| compound | symmetry | case | expt. | method | remark | result |
|---|---|---|---|---|---|---|
| Na2Sc2SeTe3 | C2 | on the lattice of Na2Ga2SeTe3 | - | DFT-PBEsol | without LO-TO splitting | highest optical phonon frequency at Γ 297 1/cm |
| La₄Se₃OAt₄ | Cm | - | - | HSE06+D3(BJ) | - | V/N 35 A^3/atom |
| YZrBi | I4/mmm | on the lattice of ScZrBi | - | hybrid DFT (HSE06) | - | computed bandgap energy 0.0 eV |
| TiAuAl | P6̄m2 | - | - | hybrid DFT (HSE06) | - | density of electronic states g(E) within roughly 0.2 eV on either side of the Fermi level 0.436 states/eV per atom; avg. Fermi velocity vF 4.872 10⁵ m/s; arithmetic mean of the Voigt and Reuss shear moduli 68.59 GPa; isotropic Young's modulus in the Voigt–Reuss–Hill (VRH) scheme 177.5 GPa; C11 256.5 GPa; C12 116.5 GPa |
| Ta₂Co₃Ni | R3̄m | - | - | hybrid DFT (HSE06) | - | E_form 0.2 eV per atom |
| Pb₂SnBr₆ | R3̄m | external pressure of 4 GPa | - | rVV10 | without LO-TO splitting | highest optical phonon frequency at Γ 177 1/cm |
| CaRhN | P4₂/mmc | - | - | DFT-PBEsol | - | density of electronic states g(E) within roughly 0.4 eV on either side of the Fermi level 0.448 states/eV per atom |
| CuGaS₂ | R3̄m | - | CuGaS2 (I-42d): electron mass = 0.13 m_e (phase-shift-difference) | DFT (r2SCAN) | - | electron effective mass m* 0.31 m0 |
| Au₃TaTe₄ | P4̄3m | - | - | DFT-PBEsol | - | V/N 30 A^3/atom |
| BaCoNiP₂ | I4̄m2 | - | - | DFT (r2SCAN) | - | lattice constant a 3.821 Å; cell parameter along the c axis 12.40 Å; density ρ 5.816 g/cc; average distance from each atom to its closest neighbor 2.450 Å |
| RuO₄ | I4̄2m | external pressure of 6 GPa | RuO4 (monoclinic, C2/c) at ambient pressure: density = 3.29 g/cm³ (298 K) | HSE06+D3 | - | lattice constant a 4.084 Å; cell parameter along the c axis 7.643 Å; density ρ 4.301 g/cc; average distance from each atom to its closest neighbor 1.666 Å; shortest Ru–X distance (X in the first shell) 1.666 Å; longest Ru bond length in the first coordination shell 1.666 Å |
| Nb3Sb | Pm-3n | - | - | OFR2 | - | density of electronic states g(E) within roughly 0.2 eV on either side of the Fermi level 0.555 states/eV per atom |
| GdTeSe2O | P4/nmm | - | - | PET-OMat-S (machine-learned potential) | - | lowest Γ-point phonon frequency excluding acoustic modes (imaginary reported as negative) 32.80 1/cm |
| BaBi | P6̄m2 | - | - | PET-OMAD-S (machine-learned potential) | - | arithmetic mean of the Voigt and Reuss shear moduli 13.94 GPa; isotropic Young's modulus in the Voigt–Reuss–Hill (VRH) scheme 35.46 GPa; C11 41.41 GPa; C12 23.24 GPa; C13 11.71 GPa; C33 57.03 GPa |
| β-ZrSi | - | - | volume = 17.49 Å³/atom (diffraction) | DFT-PBEsol | - | V/N 17 A^3/atom |
| ordered W₀.₅Mo₀.₅Pt₂ | P4/mmm | - | - | DFT (r2SCAN) | - | lowest Γ-point phonon frequency excluding acoustic modes (imaginary reported as negative) 44.15 1/cm |